First-principles data

When SnInTe$_{2}$ (P4/mmm) is calculated with mBEEF, the mean atomic volume is 30.7 Å3/atom.
We ran r²SCAN on Mn$_{2}$UGe$_{2}$ (I4/mmm) (+2.4% biaxial strain in the (001) plane) (remark: doubtful) and found that its mean atomic volume is 19.3 Å3/atom. As measured, unstrained Mn2UGe2 (I4/mmm) has a volume of 17.12 Å³/atom (diffraction).
When L12 TiCo3 (Pm-3m) (+2.4% uniaxial strain along [111]) is calculated with CHGNet 0.3.0 (machine-learned potential), the mean atomic volume is 11.8 Å3/atom. Experiment gives unstrained TiCo3 (Pm-3m) a volume of 11.38 Å³/atom (diffraction).
We ran r2SCAN+D3(BJ) on ordered InSe$_{0.5}$S$_{0.5}$ (P$\bar{6}$m2) and found that its mean atomic volume is 28.0 Å3/atom.
When GaTi$_{3}$ (I4/mmm) is calculated with r²SCAN, the mean atomic volume is 16.2 Å3/atom. Experimentally, GaTi3 (P63/mmc) has a volume of 16.54 Å³/atom (diffraction).
We ran GGA-PBEsol on Cu$_{8}$V (I4/mmm) (+4.5% uniaxial strain along [001]) (remark: not the ground state) and found that its mean atomic volume is 11.8 Å3/atom.
We ran optB88-vdW on KLaTa2O6 (Fm-3m) and found that its mean atomic volume is 13.2 Å3/atom.
When RuPd3 (Pm-3m) is calculated with DFT-LDA, the mean atomic volume is 13.9 Å3/atom.
When Al$_{2}$InBAs$_{4}$ (Cm) is calculated with r²SCAN, the mean atomic volume is 21.8 Å3/atom.
When Al$_{5}$CoIr$_{4}$ (P4/mmm) is calculated with SevenNet-0 (machine-learned potential), the mean atomic volume is 13.3 Å3/atom.
When ScCaS$_{2}$ (R$\bar{3}$m) is calculated with r²SCAN, the mean atomic volume is 20.0 Å3/atom.
When IrRu$_{2}$Ti$_{3}$ (I4/mmm) (I4/mmm order with 56% unlike pairs) is calculated with PET-MAD-S 1.6 (machine-learned potential), the mean atomic volume is 14.7 Å3/atom.
We ran MACE-MPA-0 (machine-learned potential) on low-temperature monoclinic BaBiO3 (P21/c) and found that its mean atomic volume is 17.2 Å3/atom. Experiment gives it a volume of 16.36 Å³/atom (diffraction).
We ran GGA-PBEsol on ordered Ge$_{0.5}$Si$_{3.5}$C (Cm) and found that its mean atomic volume is 16.0 Å3/atom.
When Li4MnPd5 (P4/mmm) is calculated with GGA-PBEsol (remark: not the ground state), the mean atomic volume is 13.1 Å3/atom.
We ran GGA-PBEsol on Ni4Pt4Cu (I4/mmm) (+1.5% biaxial strain in the (110) plane) and found that its mean atomic volume is 12.9 Å3/atom.